crystal	space group	system	observed	functional	remark	highest phonon wavenumber at q = 0 (without LO–TO splitting) [cm-1]
zirconium oxide (ZrO<sub>2</sub>)	P4<sub>2</sub>/nmc	sheared by +1.5% between the [001] and [100] axes	unstrained ZrO2 (tetragonal, P42/nmc): highest zone-centre phonon 648 cm⁻¹ (powder, Raman spectroscopy)	rigid-ion Morse (force field)	doubtful: this method may have relaxed the cell to another structure than the given one; without LO-TO splitting	913